Pt2Ag3 (R-3m) by EAM (force field) → bulk modulus B$_0$ 159 GPa
1T-VS$_2$ (P$\bar{3}$m1, #164) by r2SCAN+D3(BJ) → density of states within about 0.2 eV of the Fermi energy 0.329 states/eV per atom, Fermi-surface average of v$_F$ 1.528 10⁵ m/s, near-E$_F$ spin polarization 67.86 %, maximum local spin moment 1.089 Bohr magnetons
AlB2-type ZrB$_2$ (P6/mmm, #191), sheared by +3% between the [0001] and [1$\bar{1}$00] axes by WC → density of states within about 0.2 eV of the Fermi energy 0.109 states/eV per atom
Si$_7$C (Pmm2, #25) by GFN1-xTB (tight binding) → V/N 19 Å3/atom
GaBAs2 (R3m) by AM05 → softest optical mode frequency at q = 0 (negative if unstable) 83.26 cm⁻¹
FeCo$_2$GaC (P4/mmm, #123) by r2SCAN meta-GGA → unit cell dimension a 3.763 Å, cell length c 3.740 Å, density ρ 8.012 g/cm³, nearest-neighbor distance averaged over all atoms 2.031 Å, avg. distance from Ga to its 12 NNs 2.655 Å
Mg$_4$ZnS$_3$Se$_2$ (R3m, #160), (0001) biaxial strain, ε = -0.5% by r2SCAN meta-GGA → low-frequency dielectric constant 7
CaZrO$_3$ (R3c, #161) by r2SCANh → theoretical smallest direct gap 6.008 eV
defect stannite ZnGa$_2$Se$_4$ (I$\bar{4}$2m, #121), constrained to the ZnAl$_2$Se$_4$ lattice by HSE06 hybrid DFT → theoretical smallest direct gap 2.129 eV [lab value: unstrained ZnGa2Se4 (defective stannite, I-42m): band gap 2.44 eV (single crystal, 0 K, temperature-dependent optical absorption)]
BeSe (P4$_2$/mnm, #136), +1% axial strain in the [001] direction by r2SCAN meta-GGA → unit cell dimension a 6.257 Å, cell length c 3.706 Å, density ρ 4.027 g/cm³, nearest-neighbor distance averaged over all atoms 2.225 Å, shortest bond length from Se to its first coordination sphere 2.225 Å, first-shell Se bond distance (max.) 2.263 Å [lab value: unstrained BeSe (sphalerite, F-43m): density 4.315 g/cm³]
hexagonal close-packed Lu by r2SCAN meta-GGA → unit cell dimension a 3.505 Å, cell length c 5.451 Å, density ρ 10.02 g/cm³, nearest-neighbor distance averaged over all atoms 3.394 Å, shortest bond length from Lu to its first coordination sphere 3.394 Å, first-shell Lu bond distance (max.) 3.505 Å [lab value: a = 3.5, c = 5.5 Å (hcp), density 9.85 g/cm³ (hcp, 293 K)]
ZrVInC (P-3m1) by MS-PBEl (remark: doubtful: it includes the strain energy of another functional's geometry) → ΔH$_f$ -0.5 eV per atom
YHfZr$_2$N (P4/mmm, #123) by HSEsol+SOC → density of states within about 0.2 eV of the Fermi energy 0.778 states/eV per atom
Ni$_4$TeS$_3$ (Pm, #6), +1.5% axial strain in the [100] direction by DFT-LDA → density of states within about 0.2 eV of the Fermi energy 0.733 states/eV per atom
CdZn$_2$S$_2$Se (Imm2, #44) by optB88-vdW → ΔH$_f$ -0.8 eV per atom
Mg$_3$BN$_3$ (P4/mmm, #123), +1% axial strain in the [001] direction by r2SCANh → V/N 11 Å3/atom [lab value: unstrained Mg3BN3 (P63/mmc): volume 12.46 Å³/atom (diffraction)]
CuAgIn2S2Se2 (P1) by AM05 (remark: doubtful: it includes the strain energy of another functional's geometry) → ΔH$_f$ -0.4 eV per atom
Fr2AsOCl4F (I4mm), -1.6% uniaxial strain along [001] by HSEsol (remark: without LO-TO splitting) → ω$_{max}$(Γ) 873 cm⁻¹
Al$_5$P$_3$As$_2$ (Imm2, #44) by GFN1-xTB (tight binding) → bulk modulus B$_0$ 69 GPa
NbPdGa (P$\bar{6}$m2, #187) by r2SCAN+SOC → density of states within about 0.2 eV of the Fermi energy 0.634 states/eV per atom, Fermi-surface average of v$_F$ 2.597 10⁵ m/s
AgCoP (P4/nmm, #129) by HSE06 hybrid DFT → density of states within about 0.2 eV of the Fermi energy 0.310 states/eV per atom, near-E$_F$ spin polarization 59.30 %, maximum local spin moment 0.800 Bohr magnetons
HfNbV$_2$C$_4$ (P2/m, #10), constrained to the HfNbTi$_2$C$_4$ lattice by HSE06 hybrid DFT → density of states within about 0.2 eV of the Fermi energy 0.378 states/eV per atom
CdZn3O4 (P-4m2) by MACE-MPA-0+D3(BJ) (machine-learned potential) → V/N 13 Å3/atom
YHOSe (P21/m), -1.5% biaxial strain in the (001) plane by HSE06 hybrid DFT → first-shell Se bond distance (max.) 2.953 Å, out-of-plane strain ε$_⊥$ for the (001) orientation 1.278 %